First-principles data

When a (100) slab of LaPtAuAl$_{2}$ (about 9 Å thick (on the ordered crystal's own axes), with Mg for the outermost Al) is calculated with HSEsol, the theoretical band gap is 0.00 eV. When tetragonal V$_{8}$MoW$_{3}$Ni$_{4}$ (space group I4/mmm, tetragonal) is calculated with DFT (PBEsol), the theoretical band gap is 0.00 eV. We ran r2SCAN+rVV10 on tetragonal WNi$_{4}$ (space group I4/m, tetragonal) and found that its theoretical band gap is 0.00 eV. When a (001) slab of monoclinic Ta$_{2}$Pd$_{4}$Au$_{3}$ (space group C2/m, monoclinic) (16.3 Å film) is calculated with HSEsol, the theoretical band gap is 0.00 eV. When the (110) surface of Sr2SnO4 (space group Cmce) (7.8 Å film) is calculated with HISS, the theoretical band gap is 4.78 eV. In the lab, bulk Sr2SnO4 (Cmce) shows an optical gap of 4.6 eV (roughly, at an unstated temperature, by optical absorption). When a (101) slab of rutile vanadium(IV) oxide (space group P4$_{2}$/mnm, tetragonal) (9.5 Å film) is calculated with hybrid DFT (HSE06) (remark: doubtful: the cells may be in different spin or electronic states, so their differences needn't come from the stated change), the theoretical band gap is 0.80 eV. In experiments on bulk VO2 (monoclinic M1, P21/c), the band gap is 0.7 eV (approximate, insulating phase below 68 C). When a (11$\bar{2}$0) slab of trigonal IrCo$_{3}$Ni$_{2}$ (space group P3m1, trigonal) (6.4 Å film) is calculated with HISS, the theoretical band gap is 0.00 eV. When rhombohedral Mg$_{3}$ZnC$_{4}$N$_{8}$ (space group R$\bar{3}$m, rhombohedral) is calculated with hybrid DFT (HSE06), the theoretical band gap is 3.91 eV.